Calculated properties

formula	symmetry	system	method	remark	result	expt.
triclinic Y3PO3	P-1, No. 2	F_O (site 3 of 3), 1 of 12 replaced	DFT (PBEsol)	doubtful	total spin magnetic moment of the cell 0.424 μB; largest local spin magnetic moment μ_spin 0.021 μB	-
hexagonal WNb2HfN4	P-6m2, No. 187	-	MVS	-	density of states within about 0.2 eV of the Fermi energy 0.392 states/eV per atom	-
CaFe2SiP	I4mm	neutral Si vacancy, 25-atom cell, from the pure elements	DFT (r2SCAN)	doubtful: the cells may be in different spin or electronic states, so their differences needn't come from the stated change	energy of formation 1.43 eV	-
Sn2Pd8Pt	-	thin (001)-oriented layer, thickness ≈ 12 Å, indices referred to the ordered cell, Au substituted for the outermost Pd	hybrid DFT (HSE06)	-	calculated band gap 0.00 eV	-
M-type gadolinium tantalate	-	Re_Ta, 12.5% Re substitution	DFT (PBEsol)	-	total spin magnetic moment of the cell 58 μB; largest local spin magnetic moment μ_spin 6.881 μB	-
rhombohedral TiNiLa2O6	R-3, No. 148	(11-20) surface plane, thickness t = 11.1 Å	PET-OMat-S (machine-learned potential)	not the ground state	γ_surf 0.90 J/m^2	-
monoclinic Sn2GeSi3N8	Cc, No. 9	-	DFT (LDA)	-	mean atomic volume 12.3 Å^3/atom	-
KNaTiF6	P312	neutral K interstitial, 27-atom cell, from the pure elements	DFT (r2SCAN)	-	energy of formation -1.35 eV	-
ilmenite-type VCuO3	R-3, No. 148	Sb_Cu, 1 of 8 replaced	MS0	-	total spin magnetic moment of the cell 2 μB; largest local spin magnetic moment μ_spin 1.251 μB	-
Sr2CoWO6	P21/c	-	GAM	-	density of states within about 0.4 eV of the Fermi energy 0.330 states/eV per atom; spin polarisation of the electronic states near the Fermi level -99.88 %; largest local spin magnetic moment μ_spin 2.627 μB	ordered moment 2.35 μB (powder, for Co, 4 K, neutron diffraction)
hexagonal cesium hydride (CsH)	P-6m2, No. 187	neutral V_H, simulation box of 36 atoms	DFT (PBEsol)	-	total spin magnetic moment of the cell 1.002 μB; largest local spin magnetic moment μ_spin 0.016 μB	-
tetragonal AlPd2Y2	P4/mbm, No. 127	neutral H_i, 30-atom supercell, elemental reference states	DFT (PBEsol)	-	energy of formation -0.41 eV	-